Simulation summary

According to SevenNet-0 (machine-learned potential), hexagonal OSc3 (P6_3/mcm, #193) has a lowest optical phonon at the zone centre (negative if imaginary) of -236.9 cm⁻¹.
According to PET-OMAD-S (machine-learned potential), CaMg2Ir (Cmcm) (remark: without LO-TO splitting) has a highest zone-center phonon of 289 cm-1.
According to PET-OMAD-S (machine-learned potential), orthorhombic C3W2Zr (Immm, #71) has a lowest optical phonon at the zone centre (negative if imaginary) of 37.79 cm⁻¹.
At the SevenNet-l3i5 (machine-learned potential) level, tetragonal Cl5Rb2Ti (P4/mmm, #123) shows a bulk modulus of 11 GPa.
At the mBEEF level, tetragonal CoGeLa (P4/nmm, #129) shows a magnetic moment of 0.15 μB/atom.
According to LDA, orthorhombic Co4FeNiPt6 (Pmm2, #25) has a magnetic moment of 1.04 μB/atom.
At the HISS level, rhombohedral AsClSr2 (R-3m, #166) (remark: doubtful) shows an electron effective mass of 0.32 m_e.
According to SevenNet-0 (machine-learned potential), triclinic ordered CsAl0.5In0.5C2O6 (P-1, #2) has a lowest optical phonon at the zone centre (negative if imaginary) of 41.71 cm⁻¹.
According to HSE06, monoclinic RaSSrTe (Cm, #8) has a density of 5.330 g/cm³, a mean distance to the nearest neighbour of 3.228 Å, a lattice constant a of 16.27 Å, a lattice constant b of 9.380 Å, a lattice constant c of 9.447 Å and a β of the conventional cell of 125.1 °.
At the PBEsol level, tetragonal CoCuTi2 (I4/mmm, #139) shows a transverse speed of sound in a polycrystal of 2.700 km/s and an elastic Debye temperature of 381.4 K.
When SZn (phase not stated) is measured, the band gap is 3.68 eV (300 K, direct). At the r2SCANh+SOC level, trigonal SZn (P3m1, #156) shows a computed band gap of 3.39 eV.
According to LDA, orthorhombic Au5Mn (Cmmm, #65) has a density of states within about 0.2 eV of the Fermi level of 0.422 states/eV per atom, a spin polarisation near the Fermi level of -26.01 % and a largest spin moment on one atom of 3.929 μB.
At the PET-OMat-S (machine-learned potential) level, rhombohedral Al3CoCu3 (R3m, #160) shows a lowest optical phonon at the zone centre (negative if imaginary) of 56.42 cm⁻¹.
According to PBEsol, hexagonal AlCoPt (P6_3/mmc, #194) has a Poisson's ratio (Hill average) of 0.326, a longitudinal speed of sound in a polycrystal of 5.081 km/s, a transverse speed of sound in a polycrystal of 2.582 km/s and an elastic Debye temperature of 368.1 K.
According to HSE06, tetragonal PbS2Zn (I-42d, #122) has a computed smallest direct gap of 2.298 eV and a hole mass (harmonic mean over directions) of 0.753 m_e.
According to PBEsol, PbGeP2 (I-42d) (on the lattice of CdGeP2) has a computed band gap of 0.00 eV.
According to PET-MAD-S 1.6 (machine-learned potential), tetragonal AlAuTa2 (I4/mmm, #139) has a volume of 16.6 Å³/atom.
At the vdW-DF-C09 level, HfMnTe4 (P-3m1) shows a density of states within about 0.2 eV of the Fermi level of 0.456 states/eV per atom, a spin polarisation near the Fermi level of 25.72 % and a largest spin moment on one atom of 3.265 μB.
According to PBEsol+DMFT, tetragonal Fe5NiSi2 (P-4m2, #115) has a largest lasting moment of a d shell in the paramagnet of 2.298 μB and a largest instantaneous moment of a d shell of 2.577 μB.
At the mBEEF level, tetragonal Au3NiZr2 (P4mm, #99) (remark: doubtful: it includes the strain energy of another functional's geometry) shows a formation energy of -0.68 eV/atom.
According to HSE06, tetragonal Ag2F8Mg (I422, #97) (at the lattice parameters of MgCu2F8) has an onset of strong absorption (10 per μm) of 3.813 eV, a reflectance at 589 nm of 8.139 %, a refractive index at 589 nm of 1.798, an extinction coefficient at 589 nm of 0.000, a refractive index at 193 nm of 1.345 and an extinction coefficient at 193 nm of 1.251.
At the r2SCAN level, monoclinic ordered W0.25Mo0.75 (P2/m, #10) shows a volume of 15.8 Å³/atom.
According to PET-OMat-S (machine-learned potential), tetragonal Si2Ti2Zr (P4/mbm, #127) (-2% [001] uniaxial strain) has a volume of 16.2 Å³/atom.
As measured, unstrained GeMg2O4 (Fd-3m) has a volume of 10.01 Å³/atom (diffraction). At the PBEsol level, tetragonal GeMg2O4 (I-42d, #122) (-3% (001) biaxial strain) shows a volume of 11.8 Å³/atom.
According to PBEsol, orthorhombic Al3InNSb3 (Pmm2, #25) (remark: doubtful: the cells may differ in a second way, such as a distortion that only some of them made, so their differences needn't come from the stated change) has a bulk modulus of 63 GPa.
At the MACE-MPA-0 (machine-learned potential) level, Ca3Ag3As2Sb (P-62m) shows a volume of 22.9 Å³/atom.
At the r2SCAN level, VWAs2 (Pmc21) shows a density of 10.15 g/cm³, a mean distance to the nearest neighbour of 2.472 Å, a lattice constant a of 3.392 Å, a lattice constant b of 6.252 Å, a lattice constant c of 5.933 Å and a mean distance from the W site to its 10 nearest neighbours of 2.738 Å.
According to r2SCAN, Sr2AlNbO6 (Fm-3m) (+1.5% biaxial strain in the (001) plane) has a volume of 12.0 Å³/atom.
According to r2SCAN, NbSn2 (P6422) has a density of states within about 0.2 eV of the Fermi level of 0.543 states/eV per atom.
According to HSE06+D3(BJ), trigonal S7TeW3Zr (P3m1, #156) (+1.6% (0001) biaxial strain) has a density of states within about 0.4 eV of the Fermi level of 0.123 states/eV per atom.
According to optPBE-vdW, monoclinic O5SnW (C2, #5) (+2% [010] uniaxial strain) has an electron effective mass of 1.32 m_e.
At the SevenNet-l3i5 (machine-learned potential) level, CuAg5 (Cmmm) (-3% biaxial strain in the (001) plane) shows an energy relative to the unstrained cell of 8.715 meV/atom and a mean in-plane stress, positive in tension of -2.979 GPa.